## In2 P2 Sr1 in P63/mmc, interstitial H atom (H_{i})
the study of a defect (r²SCAN, against HSE06's band edges) results
ΔEf of the defect at midgap under optimal growth conditions for its formation: 1.57 eV

## Ge1 O4 Sr2 in P21/c
HSE06 results
heat of formation: -2.58 eV/atom

## ZnGeO3 ilmenite
a fit to the RPA's screening (on r²SCAN's bands) results
reciprocal screening length: 1.50 Å⁻¹

## Cr1 Fe1 O6 Y2 in P21/c
r2SCAN results
site magnetic moment (max.): 3.81 μB
magnetic polarization J: 0.00 T
energetic preference for ferromagnetism over the lowest-lying alternative ordering: -133 meV per magnetic atom

## double perovskite La2NiRuO6
r²SCAN+U results
average volume per atom: 12.3 A^3/atom
measured: volume = 12.28 Å³/atom (diffraction)

## SrGaGe2 in P-3m1
r2SCAN results
calculated density: 5.23 g/cm³
E_compound − E_competing phases: 30 meV per atom
cohesive energy: 3.56 eV/atom
DOS at EF: 0.12 per eV per atom

## Al3 Ta2 in C2/m
r2SCAN results
spin polarization of the current (negative for minority spin): 0.00 %
minimum plasma energy ħω_p over all directions: 3.06 eV
ħω_p (largest principal component): 4.57 eV
product of bulk resistivity and electron mean free path: 16.4 10⁻¹⁶ Ω m²
best-axis ρλ product: 13.4 10⁻¹⁶ Ω m²
ρλ figure of merit along the least favorable axis: 24.6 10⁻¹⁶ Ω m²

## TlSe-type TlInSe2
HSE06 results
calculated direct gap Eg^dir: 1.24 eV
calculated band-gap energy (incl. SOC): 1.04 eV
calculated density: 6.80 g/cm³
E_compound − E_competing phases: -49 meV per atom
measured: smallest direct gap = 1.36 eV (TlSe type, single crystal, forbidden direct transition fit, optical absorption), band gap = 1.2 eV (indirect), density = 7.18 g/cm³ (tetragonal, single crystal, 293 K)

## B2 MnNi in Pm-3m, interstitial N
r2SCAN results
binding energy for single-N insertion: -0.38 eV
effective volume of one added nitrogen atom: 7.4 Å^3
net cell magnetic moment change ΔM for one added N atom: -2.27 μB

## Ag1 Bi5 S8 in F-43m
the study of doping limits (r²SCAN+rVV10, against HSE06's band edges) results
CBM energy minus n-type Fermi-level pinning energy: 1.19 eV

## Al2 Ba1 Si2 (10-12) in P-3m1
r2SCAN results
workfunction: 2.78 eV

## CaFe2O4-type SrY2O4 (100)
r2SCAN results
surface formation energy: 1.17 J m-2

## Cu1 Nd1 S2 (102) in P21/c
r²SCAN+rVV10 results
remark: about 0.8 eV more on a face of like energy; 4f levels left out
semilocal EA: 3.35 eV
depth of the valence band maximum below the vacuum level in semilocal DFT: 4.70 eV

## B1 Gd1 Si1 in P-6m2
r²SCAN+rVV10 results
heat of formation: -0.71 eV/atom

## B6 Ca4 O13 in I-43m
r2SCAN results
net magnetic moment μ: 0.00 Bohr magnetons per atom

## Al3 Fe3 Sn2 (010) in P-1
r2SCAN results
surface formation energy: 0.85 J m-2

## cristobalite-type BPO4
r2SCAN results
single-particle level of the hole polaron measured from the VBM: 2.54 eV
energy gain upon hole self-trapping: 1.015 eV

## In4 O12 Sn3 in P-1
HSE06 results
net magnetic moment μ: 0.00 Bohr magnetons per atom

## Li1 O4 Ti2 (112) in P2/m, on: anion
r²SCAN+U results
anion-site hydrogen adsorption energy ΔE_ads: 0.16 eV

## Pd2 Sb1 Sr2 (010) in C2/c
r2SCAN results
workfunction: 3.07 eV

## Ge3Si in P-4m2
HSE06 results
calculated direct gap Eg^dir: 1.17 eV

## Ca2GaAl in Cmcm
r2SCAN results
calculated density: 3.00 g/cm³
E_compound − E_competing phases: 20 meV per atom
cohesive energy: 3.06 eV/atom
DOS at EF: 0.52 per eV per atom

## Br1 Dy1 O1 in R-3m
DD-r²SCANH results
remark: 4f levels left out
calculated energy gap: 5.92 eV
measured: Br1 Dy1 O1 (tetragonal layered, DyOCl-type, P4/nmm): optical gap = 5.41 eV (powder, diffuse reflectance spectroscopy)

## Bi3 Sb1 (10-14) in R3m
r²SCAN+rVV10 results
surface formation energy: 0.43 J m-2